formula & symmetry & system & theory & remark & result & experiment \\
\hline
gamma-GaSe & - & - & rev-vdW-DF2 & - & E$_{form}$ -0.57 eV per atom & GaSe (P-6m2): formation enthalpy -0.824 eV/atom (298 K) \\
La4Ti3O12 & R-3 & +0.75% biaxial strain in the (0001) plane & r2SCAN & - & strain perpendicular to the (0001) plane -0.577 % & - \\
CdHg$_2$Zn$_2$Se$_5$ & #119 & -2% biaxial strain in the (001) plane & PBEsol & without LO-TO splitting & highest optical phonon frequency at Γ 219 cm^-1 & - \\
ZrTi$_2$Se$_6$ & #164 & -3.6% uniaxial strain along [1-100] & r2SCAN+D3(BJ) & - & theoretical band gap 0.00 eV & - \\
MgSiAs$_2$ & #33 & - & MACE-MPA-0 (machine-learned potential) & without LO-TO splitting & highest optical phonon frequency at Γ 374 cm^-1 & - \\
Cu2O & Pn-3m & - & PBE0 & - & theoretical band gap 2.84 eV & band gap 2.17 eV (cubic, 298 K) \\
CaAuAs & Amm2 & - & r2SCAN & - & DOS within ~0.4 eV of E$_F$ 0.214 states/eV per atom & - \\
FePd$_2$Pt & #123 & - & r2SCAN+rVV10 & - & magnetic moment 1.15 μ_B/atom & - \\
TiMoNbIr & #216 & on the lattice of TiTaNbIr & r2SCAN & - & DOS within ~0.2 eV of E$_F$ 0.601 states/eV per atom; average v$_F$ 2.801 10⁵ m/s; intraband plasma frequency ω$_p$ (isotropic average) 3.268 eV; ρ × λ (directional average) 18.69 10⁻¹⁶ Ω m² & - \\
CrPd$_2$Ni$_3$P$_3$ & #38 & - & SevenNet-l3i5 (machine-learned potential) & - & E$_{form}$ -0.50 eV per atom & - \\
Ti3Sn & I4/mmm & - & r2SCAN & - & mass per unit volume 6.069 g cm⁻³; average nearest-neighbor distance ⟨d$_{NN}$⟩ 2.857 Å; cell length a 4.040 Å; cell length c 8.793 Å; mean bond length between the Sn site and its 12 nearest neighbours 2.943 Å & Ti3Sn (P63/mmc): density 6 g/cm³ \\
CaCdZn$_2$S$_4$ & #38 & - & vdW-DF2 & - & average volume per atom 25.7 Å³/atom & - \\
Nb$_2$Pt & #140 & - & HSE12 & - & B$_0$ 238 GPa & - \\
YSc$_3$In$_2$N$_6$ & #156 & - & LDA & doubtful: it includes the strain energy of another functional's geometry & E$_{form}$ -1.69 eV per atom & - \\
beta-Sn & #141 & +1.6% biaxial strain in the (100) plane & LAK & - & DOS within ~0.2 eV of E$_F$ 0.488 states/eV per atom; average v$_F$ 12.26 10⁵ m/s; E(ε) − E(0) 3.653 meV atom⁻¹; avg. in-plane stress (+ = tension) 1.067 GPa & - \\
wurtzite-kesterite Ag$_2$ZnSiS$_4$ & - & - & r2SCAN & without LO-TO splitting & highest optical phonon frequency at Γ 516 cm^-1 & - \\